{"compound": "V2RhC", "space_group": "P63/mmc", "method": "AM05", "electronic density of states near the Fermi level (within about 0.2 eV) [states/eV per atom]": 0.788}
{"compound": "ordered Sr₀.₅Ca₀.₅Br", "space_group": "R3̄m", "method": "DFT-HSE06", "electronic density of states near the Fermi level (within about 0.2 eV) [states/eV per atom]": 0.358, "average band velocity magnitude at EF [10⁵ m/s]": 4.324}
{"compound": "Hf3Ru2Cu", "space_group": "P4/mmm", "method": "DFT (LDA)", "electronic density of states near the Fermi level (within about 0.2 eV) [states/eV per atom]": 0.529}
{"compound": "HgZr₅", "space_group": "P4/mmm", "method": "DFT-r2SCAN", "electronic density of states near the Fermi level (within about 0.2 eV) [states/eV per atom]": 1.124}
{"compound": "TiTaWMo", "space_group": "Pmmm", "method": "vdW-DF2", "electronic density of states near the Fermi level (within about 0.2 eV) [states/eV per atom]": 1.412, "average band velocity magnitude at EF [10⁵ m/s]": 4.276, "orientationally averaged unscreened plasma frequency [eV]": 7.362, "direction-averaged resistivity scaling figure of merit (ρ0λ) [10⁻¹⁶ Ω m²]": 4.908}
{"compound": "PtPd3", "space_group": "P-6m2", "method": "WC", "electronic density of states near the Fermi level (within about 0.2 eV) [states/eV per atom]": 2.190, "average band velocity magnitude at EF [10⁵ m/s]": 2.518}
{"compound": "MnZn2CoSe4", "space_group": "P-42m", "system": "+1.5% uniaxial strain along [001], other dimensions held", "method": "AM05", "electronic density of states near the Fermi level (within about 0.2 eV) [states/eV per atom]": 0.751, "near-EF spin polarization [%]": -11.27, "maximum atom-resolved spin moment [Bohr magnetons]": 3.987}
{"compound": "Ca₂Ga₃", "space_group": "Immm", "system": "in the Ca₂Al₃ lattice", "method": "DFT-HSE06", "electronic density of states near the Fermi level (within about 0.2 eV) [states/eV per atom]": 0.464}
{"compound": "Al₂BaHg₂Sc", "space_group": "P3̄m1", "method": "DFT-r2SCAN", "electronic density of states near the Fermi level (within about 0.2 eV) [states/eV per atom]": 0.439}
{"compound": "AlMnSi", "space_group": "I4/mmm", "method": "HSE12s", "electronic density of states near the Fermi level (within about 0.2 eV) [states/eV per atom]": 0.204}
{"compound": "CGeSi₆", "space_group": "R3m", "system": "at a pressure of 10 GPa", "method": "SCAN", "electronic density of states near the Fermi level (within about 0.2 eV) [states/eV per atom]": 0.035}
{"compound": "D022-GaMn₃", "system": "+2% uniaxial deformation along [001], cell otherwise fixed", "experiment": "unstrained GaMn3 (I4/mmm): ordered moment = 2 μB (powder, for Mn, neutron diffraction)", "method": "DFT-r2SCAN", "electronic density of states near the Fermi level (within about 0.2 eV) [states/eV per atom]": 0.540, "average band velocity magnitude at EF [10⁵ m/s]": 3.286, "near-EF spin polarization [%]": -65.75, "maximum atom-resolved spin moment [Bohr magnetons]": 3.855, "elastic strain energy [meV atom⁻¹]": 2.528, "uniaxial stress (tension positive) [GPa]": 3.049}